Calculated properties

* rhombohedral Cd1 In1 Sb1 Te1 (space group #160): GGA-PBEsol enthalpy of formation -0.21 eV atom⁻¹
* NaCdAsO4 (space group I-4), on the lattice of NaZnAsO4: MVS directionally averaged hole effective mass (harmonic mean) 2.384 m0
* monoclinic Ag3 F7 Mn1 (space group #8): r²SCAN highest spin magnetic moment among all atomic sites 2.555 μB
* trigonal Nb1 O6 Si2 (space group #162): GGA-PBEsol enthalpy of formation -2.69 eV atom⁻¹
* cubic Ni7 Ta1 (space group #225), +1.5% uniaxial strain along [110]: GGA-PBEsol density of states within about 0.2 eV of the Fermi energy 1.311 states/eV per atom, E_strained − E_unstrained 1.860 meV per atom, uniaxial tensile stress (negative in compression) 3.552 GPa
* orthorhombic Au1 Ca2 Pt1 (space group #38), +2.4% uniaxial strain along [100]: optB88-vdW V/N 23.9 Å³ per atom
* trigonal Br1 H1 I1 Lu1 (space group #156): vdW-DF-C09 calculated bandgap energy 2.98 eV
* tetragonal Al5 Co1 Pt4 (space group #123): GGA-PBEsol enthalpy of formation -0.87 eV atom⁻¹
* tetragonal In3 Mg4 Sn1 (space group #123), on the lattice of Mg4In3Ga: r²SCAN (remark: doubtful) density of states within about 0.2 eV of the Fermi energy 0.368 states/eV per atom
* tetragonal Ca1 Co1 P2 Rh1 (space group #119), -0.75% biaxial strain in the (100) plane: PBEsol+DMFT largest lasting magnetic moment of any d shell in the paramagnetic regime 0.358 μB, instantaneous d-shell moment (maximum over sites) 1.401 μB, ratio of the quasiparticle effective mass to the band mass 1.443
* orthorhombic Co2 Fe1 Mn1 Ni4 (space group #25), -3% biaxial strain in the (001) plane: GGA-PBEsol V/N 10.4 Å³ per atom
* cubic S1 Si1 Sr3 (space group #221): HSE enthalpy of formation -0.83 eV atom⁻¹
* Ca3ZrTiRuO9 (space group Amm2): MACE-MPA-0 (machine-learned potential) lowest zone-center optical phonon frequency (negative if imaginary) -130.9 1/cm
* MnIr3 (space group I4/mmm), spins parallel: HSE density of states within about 0.4 eV of the Fermi energy 0.530 states/eV per atom, spin polarisation of the electronic states near the Fermi level 15.43 %, highest spin magnetic moment among all atomic sites 3.994 μB
* orthorhombic Ge2 N2 O1 (space group #44), +1% biaxial strain in the (100) plane: GGA-PBEsol lowest zone-center optical phonon frequency (negative if imaginary) 175.3 1/cm, mean electronic dielectric constant ε_∞ 4.133, isotropically averaged refractive index n(λ → ∞) 2.033 [lab value: Ge2 N2 O1 (phase not stated): refractive index 1.8 (film, GeO2 layer nitrided by long ammonia anneal)]
* ZnIn4P4S (space group R3m): r²SCAN electron band mass 0.10 m0
* monoclinic Al1 Bi1 O3 (space group #12), +2% biaxial strain in the (001) plane, other dimensions held: r²SCAN+D3(BJ) electron band mass 0.74 m0
* C6H2Cl2O4 (space group P21/c), at 6 GPa: r²SCAN+D3(BJ) directionally averaged hole effective mass (harmonic mean) 2.077 m0
* monoclinic Al7 Co2 Cu2 (space group #12): BEEF-vdW density of states within about 0.4 eV of the Fermi energy 0.363 states/eV per atom
* orthorhombic Be1 Mg2 Se1 Te2 (space group #44): HSE calculated smallest direct gap 2.506 eV, directionally averaged hole effective mass (harmonic mean) 0.657 m0
* triclinic O4 Rb1 Se1 (space group #2), on the lattice of KSeO4: RS-DDH calculated smallest direct gap 7.486 eV
* hexagonal Lu1 N2 V1 (space group #194): PBEsol+DMFT largest lasting magnetic moment of any d shell in the paramagnetic regime 0.047 μB, instantaneous d-shell moment (maximum over sites) 1.707 μB
* MoIrCo5Al (space group Amm2), -1% biaxial strain in the (100) plane: GAM E_strained − E_unstrained 4.733 meV per atom, ⟨σ_∥⟩ (tension positive) -5.429 GPa
* monoclinic Ga1 In5 P4 Sb2 (space group #8): r²SCAN V/N 27.6 Å³ per atom
* orthorhombic C₂H₆Cl₅SeTa (space group #36), at 2 GPa: revM11 calculated bandgap energy 8.50 eV
* orthorhombic Co1 Zn1 (space group #59): HISS (remark: doubtful: it relaxed to a cell whose proportions differ from the given one's by over 8%) net magnetization 0.90 μ_B/atom
* orthorhombic La4 Ni1 O8 (space group #65), +0.5% uniaxial strain along [001]: r²SCAN first-shell Ni bond distance (max.) 2.000 Å, average Poisson strain -0.155 %
* tetragonal calcium tellurate (CaTeO₄) (space group #88): r²SCAN V/N 13.2 Å³ per atom [lab value: CaTeO4 (Pna21): volume 16.87 Å³/atom (293 K, diffraction)]
* double perovskite Ba₂CdWO₆ (space group #225): HSE bulk modulus 131 GPa
* rhombohedral barium metasilicate (BaSiO₃) (space group #166), -0.75% biaxial strain in the (0001) plane: HSE06+BSE BSE refractive index at 589 nm 1.973 [lab value: unstrained BaSiO3 (P212121): refractive index 1.67]
* Ba3SrPb2O6 (space group P-3m1): HSE calculated smallest direct gap 3.712 eV
* Ta2Ir5Mn (space group Amm2): r²SCAN density of states within about 0.2 eV of the Fermi energy 0.404 states/eV per atom, spin polarisation of the electronic states near the Fermi level 11.13 %, highest spin magnetic moment among all atomic sites 3.502 μB